First-principles data

formula & symmetry & system & functional & remark & result & observed \\
\hline
NbMoS$_4$ & Cm, No. 8 & - & PBE+D3(BJ) & - & mean spacing of the layers 5.873 Å & - \\
2H-CuScO$_2$ & P6$_3$/mmc, No. 194 & - & DFT-PBEsol & - & calculated smallest direct gap 2.345 eV & CuScO2 (3-layer polytype, R-3m): optical gap 3.88 eV (powder, UV-vis absorption spectra) \\
4H hexagonal Ag & - & (0001) slab, 12.1 Å film & MEAM (force field) & - & surface energy 0.83 J/m² & Ag (Fm-3m): mean surface energy 1.14 J/m² (crystal-vapor) \\
Ta$_2$TiVC$_4$ & C2/m, No. 12 & - & DFT-r2SCAN & - & density of states within about 0.2 eV of the Fermi level 0.397 states/eV per atom & - \\
CaMnSi & P4/nmm & (100) surface, 7.9 Å film & RPBE & - & density of states within about 0.2 eV of the Fermi level 0.584 states/eV per atom; spin polarisation near the Fermi level 5.65 %; largest spin moment on one atom 2.760 μB & - \\
GeSiN$_2$O & - & (100) slab, about 10 Å thick (on the ordered crystal's own axes), with Sb for the outermost N & DFT-PBEsol & - & calculated band gap 1.09 eV & - \\
NbMoAl$_{10}$ & R$\bar{3}$, No. 148 & - & rVV10 & - & density of states within about 0.4 eV of the Fermi level 0.234 states/eV per atom & - \\
Mo3Sb7 & Im-3m & As substituting for Sb (7-fold site), 1 in 28 & DFT (LDA) & doubtful & density of states within about 0.4 eV of the Fermi level 0.700 states/eV per atom & - \\
wurtzite InSb & P6$_3$mc, No. 186 & (11$\bar{2}$0) slab, 7.0 Å film & PW91 & - & ionization energy 4.82 eV & InSb (F-43m): ionisation energy 4.77 eV (photothreshold) \\
NaCuSe & P4/nmm, No. 129 & (100) slab, 8.1 Å film & revPBE & - & ionization energy 3.23 eV & - \\
Ru$_2$GeSi & P2$_1$, No. 4 & manganese replacing ruthenium (next to 3 Ge, 6 Ru and 4 Si), 1 in 16 & DFT-PBE & doubtful: the moment doesn't fit the electron count, so bands are partly filled on this k-mesh & net spin moment of the cell 1.616 μB; largest spin moment on one atom 1.989 μB & - \\
PbSnTe2 & R-3m & (11-20) surface, 8.9 Å film & DFT (LDA) & - & surface energy 0.39 J/m² & - \\
MoAlB MAB phase & - & (001) slab, 4.6 Å film & DFT-PBEsol & - & surface energy 3.00 J/m² & - \\
Ga2TeSe & P-3m1 & sheet, 1 layer & PET-OMat-S+D3(BJ) (machine-learned potential) & - & cleavage energy 0.30 J/m² & - \\
γ-LiAlO$_2$ & - & (001) slab, 9.4 Å film & WC & - & calculated smallest direct gap 3.771 eV & - \\
B$_3$NP$_2$ & Imm2, No. 44 & (100) slab, 9.0 Å film & DFT-PBEsol & - & ionization energy 5.66 eV & - \\
CaCuP & P63/mmc & neutral Ca vacancy, 24-atom cell, from the pure elements & PET-MAD-S 1.6 (machine-learned potential) & - & formation energy 3.79 eV & - \\
In$_2$GaAs$_3$ & P3m1, No. 156 & (11$\bar{2}$0) slab, 6.4 Å film & PET-OMAD-S (machine-learned potential) & - & surface energy 0.55 J/m² & - \\
Ge$_7$C & P$\bar{3}$m1, No. 164 & neutral germanium self-interstitial, 48-atom cell & DFT-PBE & - & density of states within about 0.4 eV of the Fermi level 0.145 states/eV per atom & - \\
GaAlAsSb & P3m1, No. 156 & - & DFT (LDA) & - & transverse speed of sound in a polycrystal 2.715 km/s; elastic Debye temperature 307.5 K & - \\
In$_2$AlAsSb$_2$ & Imm2, No. 44 & selenium replacing antimony (next to 4 In), under -4.5% of biaxial strain in the (001) plane ({001} on the underlying tetragonal axes), 25% Se & DFT-PBE & - & lattice constant a 4.270 Å; lattice constant b 4.308 Å; lattice constant c 19.94 Å; mean distance from the doped site to its 4 nearest neighbours 2.766 Å; change in volume per atom 0.585 % & - \\
Zr$_3$Si$_3$N$_8$ & R3, No. 146 & neutral vacancy on the nitrogen sublattice (next to 3 Si), 28-atom cell & DFT-r2SCAN & - & net spin moment of the cell 0.999 μB; largest spin moment on one atom 0.083 μB & - \\
YScSi2O7 & C2 & Fe substituting for Si, 1 in 6 & r²SCAN+rVV10 & - & substitution energy 6.24 eV & - \\
rhodochrosite (MnCO₃) & R3̄c & neutral vacancy on the Mn sublattice (VMn), supercell of 40 atoms & B3LYP & - & calculated widest gap near the Fermi level 2.507 eV; calculated gap between filled and empty levels 0.584 eV; net spin moment of the cell 3 μB; largest spin moment on one atom 4.578 μB & - \\